Computed values

Within PBEsol, CsLaTi2S6 [P-6m2] is found to have an atomic volume of 21 Å3/atom. Within PBE, MgCoAu [Amm2] (at 2.5 GPa) is found to have an atomic volume of 15 Å3/atom. Within PBEsol, Ga4AsSb3 [Cm] (at 1.5 GPa) is found to have an atomic volume of 26 Å3/atom. Experimentally, Sb2Te3 (R-3m) at ambient pressure has a volume of 31.97 Å³/atom (302 K, diffraction). Within rev-vdW-DF2, Sb2Te3 [R-3m] (at 2 GPa) is found to have an atomic volume of 32 Å3/atom. Within PBEsol, PbCd4Se5 [C2/m] is found to have an atomic volume of 23 Å3/atom. Experimentally, BN (P63/mmc) has a volume of 9.04 Å³/atom (diffraction). h-boron nitride [P63/mmc] was studied in rev-vdW-DF2, where its atomic volume equals 9 Å3/atom. Within SevenNet-0 (machine-learned potential), Fe2SeTe [Pmmn] (-0.8% uniaxial strain along [001]) (remark: doubtful: it relaxed to a cell whose proportions differ from the given one's by over 8%) is found to have an atomic volume of 17 Å3/atom. CoNi2Cu4 [Imm2] (+1.5% uniaxial strain along [010]) was studied in PBE, where its atomic volume equals 12 Å3/atom.